DFT results

MoSiAs (P4/nmm, No. 129), Al$_{Si}$ defect, on 1 of 8 sublattice sites
functional: r²SCAN
substitutional energy: -0.33 eV

In$_{3}$PSb$_{2}$ (P3m1, No. 156)
functional: PET-OMAD-S (machine-learned potential)
elastic modulus C$_{44}$: 18.38 GPa

CsMn$_{2}$P$_{2}$ (I4/mmm, No. 139), (101) slab, 7.3 Å thick layer
functional: LDA
remark: doubtful: it includes the strain energy of another functional's geometry
E$_{surf}$: 1.21 J/m2

Pt3SSe5 (Cm)
functional: PBE+D3(BJ)
volume: 19.4 A^3/atom

wurtzite indium(III) antimonide, (10$\bar{1}$0) slab, 12.0 Å thick layer
functional: GGA-PBEsol
average nearest-neighbor distance: 2.798 angstrom
z$_{max}$ − z$_{min}$ of the slab's atomic positions: 9.939 angstrom
smallest interatomic separation: 2.751 angstrom

K$_{3}$ClI$_{2}$ (C2/m, No. 12), O$_{i}^{0}$ defect, (11$\bar{2}$0) biaxial strain ε = +2.4% (indexed on the ordered crystal's axes), 24 atoms per cell
functional: r²SCAN
calculated widest gap in the density of states around E$_{F}$: 2.649 eV
calculated HOMO-LUMO gap: 2.649 eV

H$_{2}$CrO$_{2}$ (Cmc2$_{1}$, No. 36), ultrathin sheet, layer count 1
functional: rVV10
remark: not the ground state; doubtful: the gap is so narrow that the bands may be inverted
direction-averaged hole mass m$_{h}$ (harmonic mean): 2.166 m_0

Pb2SSe (P4mm), (110) surface, 15.3 Å film
functional: GGA-PBEsol
electron affinity χ: 3.82 eV

cerium monosilicide (CeSi) (Pnma, No. 62), (010) slab, 5.8 Å thick layer
functional: GGA-PBEsol
density of states within about 0.2 eV of the Fermi energy: 2.999 states/eV per atom
spin polarization ratio near the Fermi energy: 71.60 %
maximum site-projected spin moment: 0.889 μ_B

MoSi$_{4}$C$_{5}$ (R3m, No. 160), N$_{C}$ defect (site 1 of 5), 6.67% N substitution
functional: GGA-PBEsol
remark: doubtful: the average over energy may be far from the value at the Fermi level itself, and can even change the other way
density of states within about 0.4 eV of the Fermi energy: 0.204 states/eV per atom

Th$_{2}$Al, slab model of the (101) surface, thickness ≈ 11 Å, Sc substituted for the outermost Th
functional: GGA-PBEsol
average nearest-neighbor distance: 2.991 angstrom
thickness between the outermost atoms: 9.160 angstrom
nearest-neighbour separation between a substitutional atom and the host film: 2.818 angstrom

gallium antimonide (GaSb), (110) slab, 8.6 Å thick layer
functional: GGA-PBEsol
calculated minimum vertical band gap: 0.964 eV
experiment: bulk GaSb (zincblende, F-43m): band gap 0.73 eV (300 K)

NaGeI3 (P21/m), sheet, 1 layer
functional: PBE+D3(BJ)
IP: 5.98 eV

α-quartz SiO2 (P3221)
functional: PBEsol+D3
calculated minimum vertical band gap: 6.039 eV
experiment: SiO2 (P42/mnm): optical gap 8.75 eV (single crystal, 290 K, optical absorption threshold)

ZrPtSi2 (Pmma), neutral Pt vacancy, 32-atom cell, from the pure elements
functional: PET-OMat-S (machine-learned potential)
formation enthalpy: 2.06 eV

Si$_{2}$CGe (P3m1, No. 156), (11$\bar{2}$0) slab, 8.7 Å thick layer
functional: GGA-PBE
density of states within about 0.2 eV of the Fermi energy: 0.177 states/eV per atom

Sb$_{4}$S$_{3}$SeTe$_{2}$ (Pm, No. 6), ultrathin sheet, 2 ML
functional: r²SCAN+D4
remark: doubtful
electron affinity χ: 4.40 eV

RuPt (P-6m2), (11-20) surface, 9.6 Å film
functional: r²SCAN+rVV10
remark: doubtful
density of states within about 0.2 eV of the Fermi energy: 1.435 states/eV per atom

B1 zirconium monocarbide, (110) slab, 5.0 Å thick layer
functional: optB86b-vdW
remark: doubtful: it includes the strain energy of another functional's geometry
E$_{surf}$: 3.68 J/m2
experiment: ZrC (Fm-3m): mean surface energy 0.9 J/m²

nickel thiophosphate (NiPS$_{3}$) (C2/m, No. 12), ultrathin sheet, layer count 1
functional: PBE+D3(BJ)
remark: not the ground state
electron work function: 5.15 eV

beta-divanadium nitride (P$\bar{3}$1m, No. 162), Va$_{N}^{0}$ defect (site 1 of 2), 27-atom supercell
functional: revPBE
density of states within about 0.4 eV of the Fermi energy: 0.669 states/eV per atom

monteponite (cadmium(II) oxide), (001) slab, 7.1 Å thick layer
functional: r²SCAN
electron affinity χ: 4.72 eV

W$_{2}$MoS$_{6}$, Bi$_{W}$ defect (site 1 of 2) in a sheet, 25% Bi substitution
functional: HSE03
electron work function: 5.61 eV

FeCoPtNi (R3m, No. 160)
functional: GGA-PBEsol
remark: doubtful: it includes the strain energy of another functional's geometry
energy of mixing ΔE$_{mix}$ (reference states: FeCo$_{2}$Ni and FePt$_{2}$Ni, both in space group R3m): 51.65 meV per atom